Computed values

LiPS [P2₁/m, monoclinic] was studied in HSE (remark: doubtful: it includes the strain energy of another functional's geometry), where its enthalpy of formation equals -0.71 eV per atom. Within PET-OMAD-S (machine-learned potential), ordered Mg₀.₂₅Cd₀.₂₅Zn₀.₅S₀.₇₅Se₀.₂₅ [Cm, monoclinic] is found to have a Hill-averaged shear modulus G_H of 22.84 GPa, a modulus of elasticity (Hill average) of 61.14 GPa, a maximum zone-centre phonon frequency ω_max of the modelled cell of 344.8 cm-1, an enthalpy of mixing ΔH_mix from the Cmm2 end members Cd₂Zn₂S₃Se and Mg₂Zn₂S₃Se of -0.195 meV per atom, a VRH Poisson's ratio of 0.338 and a longitudinal acoustic velocity (polycrystalline average) of 4.744 km/s. Zr₂N₂O [C2/m, monoclinic] was studied in BEEF-vdW, where its enthalpy of formation equals -2.08 eV per atom. Within DFT-LDA, ordered AgAlS₀.₅Se₁.₅ [C2, monoclinic] is found to have a bulk modulus K of 59 GPa. Within r2SCAN+SOC, ordered Ba₂Sb₀.₂₅P₀.₇₅ [Amm2, orthorhombic] (remark: doubtful: the cell and its end members may not have kept one structure) is found to have an enthalpy of mixing ΔH_mix from the I4/mmm end members Ba₂Sb and Ba₂P of 17.03 meV per atom. Within HSE, Ag2HgGeSe2Te2 [Fmm2] is found to have an average volume per atom of 29.6 Å3/atom. Within PET-MAD-S 1.6 (machine-learned potential), BaNbB₄ [Cmmm, orthorhombic] is found to have a maximum zone-centre phonon frequency ω_max of the modelled cell of 727.9 cm-1. W₂IrPt [Cmmm, orthorhombic] was studied in PET-OMat-S (machine-learned potential), where its Hill-averaged shear modulus G_H equals 160.7 GPa, its modulus of elasticity (Hill average) equals 409.6 GPa, its energy relative to the Pmm2 phase equals 43.88 meV per atom, its VRH Poisson's ratio equals 0.275, its longitudinal acoustic velocity (polycrystalline average) equals 5.035 km/s and its S-wave velocity of the polycrystalline material equals 2.806 km/s. Ba₂AuAlO₄ [P4/mmm, tetragonal] was studied in r²SCAN, where its calculated band gap equals 2.20 eV. KZnAs [P4/nmm, tetragonal] was studied in r2SCAN0, where its average volume per atom equals 24.0 Å3/atom. In the lab, KZnAs (P63/mmc) shows a volume of 26.43 Å³/atom (diffraction). ordered CaS₀.₂₅Se₀.₇₅ [Pmmm, orthorhombic] was studied in DD-r2SCANH, where its calculated direct band gap equals 3.770 eV. Within HISS, VCoSi [P-62m] is found to have a calculated band gap of 0.00 eV. BiSbSTe₂ [Cm, monoclinic] (+1% strain applied along the [010] axis) was studied in r2SCAN+D3(BJ), where its calculated band gap equals 0.59 eV. ordered Ba₀.₅Sr₂.₅OS₂ [Cm, monoclinic] was studied in GGA-PBEsol, where its bulk modulus K equals 56 GPa. Within HSEsol, LiAgAl2Se4 [I-4] is found to have a min. optical phonon freq. at Γ (imag. as negative) of 49.83 cm-1. Within GW (G0W0@HSE06), ordered Sn₀.₅Ge₀.₅S₀.₅Te₀.₅ [R3m, rhombohedral] (+0.8% biaxial strain parallel to (0001)) (remark: doubtful: the gap is so narrow that the bands may be crossed or inverted) is found to have a calculated band gap of 0.12 eV. Within DFT-LDA, CuIn₃P₂S₂ [P4̄m2, tetragonal] is found to have a min. optical phonon freq. at Γ (imag. as negative) of 51.50 cm-1. Mg₂AuCu [P4/mmm, tetragonal] was studied in optB88-vdW, where its enthalpy of formation equals -0.38 eV per atom. Zn₂GaPN₄ [I4̄, tetragonal] was studied in PBEsol+U, where its m_e* equals 0.33 mₑ. GaAl₆P₄As₃ [R3m, rhombohedral] (+1% biaxial strain parallel to (112̄0)) was studied in GGA-PBEsol, where its static dielectric constant equals 11.4. Within GGA-PBEsol, PbNbO₃ [Pm3̄m, cubic] is found to have a density of states N(E) averaged over approximately E_F ± 0.2 eV of 0.398 states/eV per atom, a Hill-averaged shear modulus G_H of 33.80 GPa, a modulus of elasticity (Hill average) of 95.87 GPa, a stiffness matrix element C11 of 347.6 GPa, a stiffness matrix element C12 of 119.5 GPa and a stiffness matrix element C44 of 10.12 GPa. ordered SnS₀.₅Se₁.₅ [C2, monoclinic] was studied in GGA-PBEsol, where its orientationally averaged effective hole mass (harmonic average) equals 0.370 mₑ, its Hill-averaged shear modulus G_H equals 7.62 GPa, its modulus of elasticity (Hill average) equals 19.20 GPa, its VRH Poisson's ratio equals 0.259 and its longitudinal acoustic velocity (polycrystalline average) equals 2.227 km/s. ordered CsGaBr₀.₅Cl₂.₅ [P1, triclinic] (+1% biaxial strain parallel to (001)) was studied in GGA-PBEsol, where its min. optical phonon freq. at Γ (imag. as negative) equals 29.91 cm-1, its direction-averaged optical dielectric constant equals 2.786 and its orientationally averaged refractive index in the long-wavelength limit equals 1.669. Cs₂KLaI₆ [Fm3̄m, cubic] was studied in r2SCAN+D3(BJ) (remark: doubtful), where its orientationally averaged effective hole mass (harmonic average) equals 1.344 mₑ.